Ta3N5 (Imm2), -3% biaxial strain in the (001) plane; r2SCAN; average volume per atom: 11.0 Å³/atom [observed: unstrained Ta3N5 (Cmcm): volume = 12.73 Å³/atom (diffraction)]
Nb6InPb (Pm-3); PBEsol; average volume per atom: 18.4 Å³/atom
γ-CuBr (F-43m); PBEsol+D3(BJ); average volume per atom: 21.3 Å³/atom [observed: volume = 23.09 Å³/atom (diffraction)]
B2 AuMg; PBE; average volume per atom: 18.1 Å³/atom [observed: volume = 17.48 Å³/atom (diffraction)]
rocksalt stannous telluride (Fm-3m), biaxial ε_∥ = -1%, (110) plane; PBE+SOC; average volume per atom: 33.0 Å³/atom [observed: unstrained SnTe (Fm-3m): volume = 31.45 Å³/atom (diffraction)]
TiAl2BaO6 (R32); SevenNet-l3i5 (machine-learned potential); average volume per atom: 11.1 Å³/atom
WMoSe3Te (P3m1); rev-vdW-DF2; average volume per atom: 21.7 Å³/atom
cadmium orthosilicate (Pbam); SevenNet-l3i5 (machine-learned potential); average volume per atom: 11.3 Å³/atom